Computed values

formula	symmetry	case	functional	remark	result	experimental value
Sr2HfTiO6 (strontium hafnium titanium oxide)	I4/m, no. 87	-	MACE-MPA-0 (machine-learned potential)	-	wavenumber of the lowest-lying optical phonon at the Brillouin zone centre (negative if imaginary) -39.33 1/cm	-
ordered In0.5Ga1.5O3	R3, no. 146	-	B3LYP	-	calculated maximum bandgap in the neighbourhood of the Fermi energy 3.818 eV; calculated ε(lowest unoccupied) − ε(highest occupied) 3.818 eV	In0.5Ga1.5O3 (alloy): band gap 4.55 eV (PLD film)
diamond cubic Si	Fd-3m	(111) surface, 15.7 Å film, hydrogen-capped	WC	-	ionisation energy 4.73 eV	-
CoAg intermetallic	P-6m2, no. 187	(11-20)-oriented surface, 8.0-Å-thick slab	PBEsol	-	density of states within about 0.2 eV of the Fermi energy 1.062 states/eV per atom; spin polarization near EF -66.84 %; maximum site-projected spin moment 1.773 μ_B	-
Na2BaSi4 (sodium barium silicide)	Ima2, no. 46	sodium-site magnesium (13-fold site), 1 out of 8	PBE	-	ΔE_sub 1.01 eV	-
Ga4In2P2SbAs3	P1, no. 1	-	PBEsol	doubtful: the gap is so narrow that the bands may be inverted	orientationally averaged effective hole mass (harmonic average) 0.057 m0	-
Pb3Cd2S3Te2	Cm	-	HSE06@PBE	-	calculated maximum bandgap in the neighbourhood of the Fermi energy 0.921 eV; calculated ε(lowest unoccupied) − ε(highest occupied) 0.921 eV	-
GeSi2O6	C2, no. 5	silicon-site aluminum, 12.5% Al doping	PBE	-	cell parameter a 8.859 angstrom; cell length b 5.057 angstrom; lattice constant c 5.592 angstrom; mean dopant–neighbour distance over the 4 closest atoms 1.753 angstrom; relative change in volume per atom 2.172 %	-
ordered Hf0.5Ti0.5N (100)	P4/nmm, no. 129	6.3-Å-thick slab	SCAN	-	density of states within about 0.2 eV of the Fermi energy 0.515 states/eV per atom	-
GeSi2	P-3m1	(11-20) surface, 7.8 Å film, hydrogen-capped	PBE	-	ionisation energy 4.66 eV	-
Si3SnC2	P321	-	r²SCAN	-	electron effective mass 0.39 m0	-
TaWS4 (tantalum tungsten sulfide)	Cm, no. 8	two-dimensional crystal, number of layers: 1	LDA	-	vacuum work function 6.08 eV	-
3C-Ag	-	-	PBEsol	-	cell parameter a 4.054 angstrom; crystallographic density Dx 10.75 g/cm^3; average nearest-neighbor distance ⟨dNN⟩ 2.867 angstrom; mean nearest-neighbour (NN) distance of silver for a coordination number of 12 2.867 angstrom	a = 4.086 Å (fcc), density 10.5 g/cm³ (bulk)
Na6SbPS8	P-4, no. 81	-	revPBE	-	calculated band gap 1.84 eV	-
Mo5B6 (molybdenum boride)	Cmmm, no. 65	molybdenum-site vanadium (site 1 of 3), 10% V doping	PBEsol	-	density of states within about 0.4 eV of the Fermi energy 0.395 states/eV per atom	-
Ge3N4	I-43d, no. 220	neutral interstitial fluorine, supercell size: 28 atoms	LAK	-	M_tot per cell 1 μ_B; maximum site-projected spin moment 0.109 μ_B	-
ordered Al0.25Ga0.75Sb	P3m1, no. 156	-	MACE-MPA-0 (machine-learned potential)	-	volume 29.8 A^3/atom	-
Al5GaAs5P	Pm, no. 6	-	PBE	-	crystallographic density Dx 3.655 g/cm^3; average nearest-neighbor distance ⟨dNN⟩ 2.451 angstrom; cell parameter a 5.689 angstrom; cell length b 4.029 angstrom; lattice constant c 12.09 angstrom; ∠(a, c) of the conventional cell 90.01 deg	-
stolzite (WPbO4)	-	(001)-oriented surface, 11.9-Å-thick slab	HSE06@PBE	-	conduction band minimum below the vacuum level 3.60 eV	-
Y2ScInN4 (yttrium scandium indium nitride)	R3m, no. 160	-	PBE	doubtful: it includes the strain energy of another functional's geometry	enthalpy of formation -1.23 eV/atom	-
MgZnO2	Cmmm	-	PBEsol	-	cell parameter a 7.752 angstrom; cell length b 7.801 angstrom; lattice constant c 3.278 angstrom; crystallographic density Dx 4.078 g/cm^3; average nearest-neighbor distance ⟨dNN⟩ 1.948 angstrom; mean nearest-neighbour (NN) distance of magnesium for a coordination number of 4 1.971 angstrom	-
wurtzite Si0.5Ge0.5	P63mc, no. 186	-	PBE	doubtful: it includes the strain energy of another functional's geometry	enthalpy of formation 0.04 eV/atom	-
Rb2S3 (rubidium sulfide)	Cmc21, no. 36	(100)-oriented surface, 15.1-Å-thick slab	PBE+D3(BJ)	doubtful: it includes the strain energy of another functional's geometry	E_surf 0.39 J/m2	-
Fe2Co2PtNi7 intermetallic	Pmm2, no. 25	-	PBE	-	density of states within about 0.4 eV of the Fermi energy 0.978 states/eV per atom; spin polarization near EF -55.89 %; maximum site-projected spin moment 2.820 μ_B	-